compound	symmetry	system	method	result	expt.
CoPt	Pmma, orthorhombic	-	MACE-MPA-0 (machine-learned potential)	V/N 13 A^3/atom	CoPt (P4/mmm): volume 13.34 Å³/atom (diffraction)
Ru2Mo3N5	P-6m2, hexagonal	-	HSE12s	DOS near EF (about ±0.2 eV) 0.542 states/eV per atom	-
HfAuCu4	F-43m, cubic	-1% (001) biaxial strain	HSE06	DOS near EF (about ±0.2 eV) 0.389 states/eV per atom; strain energy per atom 2.318 meV/atom; average in-plane normal stress (+ tensile, − compressive) -2.722 GPa	-
titanium(IV) oxide	Fd-3m, cubic	-	DD-r2SCANH	calculated energy gap 6.8 eV	TiO2 (phase not stated): band gap 3.03 eV (0 K, direct)